NbTiPtSe₆ (P3m1) | HSE06+D3(BJ) | cell volume per atom: 20 Å³ per atom
W₂TaSi₆ (Fmmm) | r²SCAN+SOC | cell volume per atom: 14 Å³ per atom
AgCr₂BiCl₈ (I422) | r2SCAN (remark: not the ground state) | cell volume per atom: 24 Å³ per atom
AlInPSb (Cm) | r²SCAN+SOC | cell volume per atom: 27 Å³ per atom
TaRuNiCu (P1̄) | r²SCAN+rVV10 | cell volume per atom: 13 Å³ per atom
In2Ga3NAs4 (R3m) | HSE06 | cell volume per atom: 22 Å³ per atom
PtSeTe (C2/m) | LDA | cell volume per atom: 22 Å³ per atom
CdHg₃Zn₄Te₈ (P3m1) | Stillinger-Weber (force field) | cell volume per atom: 31 Å³ per atom
Sr₆Mg₃Zn₂Cu (Cmmm) | r2SCAN | cell volume per atom: 32 Å³ per atom
AuSb (P63/mmc) | PET-OMat-S (machine-learned potential) | cell volume per atom: 24 Å³ per atom
ScSb₂Se₂S₂Br (C2/m) | LDA | cell volume per atom: 23 Å³ per atom
Cs₂KRbAu₄Se₄ (Imm2) | PET-MAD-S 1.6 (machine-learned potential) | cell volume per atom: 34 Å³ per atom
SiO₂ (P6₃22) | non-SCC DFTB (tight binding) | cell volume per atom: 15 Å³ per atom [experiment: SiO2 (P3221): volume = 13.03 Å³/atom (diffraction)]
AgSiAs (R3m) | vdW-DF3-opt2 | cell volume per atom: 23 Å³ per atom
Mn (Pm3̄n) | SevenNet-l3i5 (machine-learned potential) | cell volume per atom: 11 Å³ per atom [experiment: Mn (I-43m): volume = 12.21 Å³/atom (298 K, diffraction)]
3R-MoSSe, biaxially strained by -1.5% in the (0001) plane | r²SCAN+D3(BJ) | cell volume per atom: 19 Å³ per atom
PtAu₅ (C2/m), under 8 GPa pressure | EAM (force field) | cell volume per atom: 17 Å³ per atom
Fe₃Co₄Ge (P4/mmm), under 8 GPa pressure | HSE06 | cell volume per atom: 11 Å³ per atom
Ti₂WCu₆ (P6/mmm) | r2SCAN | cell volume per atom: 13 Å³ per atom
Sc2AsTe (P63/mmc), -1% biaxial strain in the (0001) plane | PBEsol | cell volume per atom: 22 Å³ per atom
CdZnSn2Bi4 (I-4), at 4.5 GPa | r2SCAN | cell volume per atom: 33 Å³ per atom
CoPS (Pmn21), +2% uniaxial strain along [100] | LDA | cell volume per atom: 13 Å³ per atom
kawazulite (Te₂Bi₂Se) | HSE06+D3 | cell volume per atom: 33 Å³ per atom
Ba₄N₂Se (Cmcm) | r2SCAN | cell volume per atom: 29 Å³ per atom
Ag2CdSe4 (I41/a) | optB88-vdW | cell volume per atom: 24 Å³ per atom
CuSe₂O₅ (C2/c) | r²SCAN+D3(BJ) (remark: not the ground state) | cell volume per atom: 14 Å³ per atom [experiment: volume = 13.97 Å³/atom (292 K, diffraction)]
α-O (C2/m), under 4.5 GPa pressure | sX-LDA | cell volume per atom: 12 Å³ per atom
RuN2 (Pnnm), at 3 GPa | optB88-vdW | cell volume per atom: 9 Å³ per atom
Ti₄C₅ (I4/m) | TM | cell volume per atom: 11 Å³ per atom
Mg₃Y₃AgSi₂ (P6̄2m) | PBEsol | cell volume per atom: 21 Å³ per atom
W2V2Si3Ge (Pm) | PBEsol | cell volume per atom: 14 Å³ per atom
VMoSe3Te (P3m1) | rVV10 | cell volume per atom: 22 Å³ per atom